## SnPb3Se2Te2 (Fmm2)
r2SCAN meta-GGA results
enthalpy of formation: -0.5 eV per atom

## IrAuCu2 (R3m)
r²SCAN+rVV10 results
enthalpy of formation: 0.2 eV per atom

## Ag5Sn (P-62m), (0001) biaxial strain, ε∥ = +2%, ε⊥ = 0
r²SCAN+D3(BJ) results
mean density of states in a window of roughly ±0.2 eV centred on EF: 0.318 states/eV per atom
⟨σ∥⟩ (tension positive): 4.190 GPa

## 1T-TiS2 (P-3m1), +2% uniaxial strain along [11-20]
r²SCAN+rVV10 results
atomic volume: 19 Å3/atom
observed: unstrained TiS2 (P-3m1): volume = 18.96 Å³/atom (diffraction)

## AlHf4N4 (I4/m), at 16 GPa
DFT (PBEsol) results
mean density of states in a window of roughly ±0.2 eV centred on EF: 0.380 states/eV per atom

## V2TiWS8 (Pmm2)
r²SCAN+D3(BJ) results
lowest zone-center optical phonon frequency (negative if imaginary): 28.99 1/cm

## TiAg2Al (Fm-3m)
mBEEF results
atomic volume: 16 Å3/atom

## Ta4ZrNbW2Co4 (Amm2), +1.5% biaxial strain parallel to (001)
PET-OMAD-S (machine-learned potential) results
remark: without LO-TO splitting
highest Γ-point phonon frequency: 288 1/cm

## BaPbSe2 (P6_3/mmc), constrained to the BaCaSe2 lattice
HSE06 hybrid DFT results
mean nearest-neighbour (NN) spacing: 3.104 Å
avg. NN distance at the Pb site (6 neighbors): 3.069 Å

## LiSr2AuO4 (P4/mmm)
PBEsol+U+D3(BJ) results
conduction-band effective mass: 1.05 m₀

## Na2AgAsSe4 (I-4)
DFT (PBEsol) results
remark: doubtful
orientationally averaged electronic relative permittivity εr,∞: 8.628
long-wavelength index of refraction (isotropic average): 2.937

## MgCd4Te3S2 (Cm)
DFT (PBEsol) results
remark: doubtful
orientationally averaged electronic relative permittivity εr,∞: 7.385
long-wavelength index of refraction (isotropic average): 2.717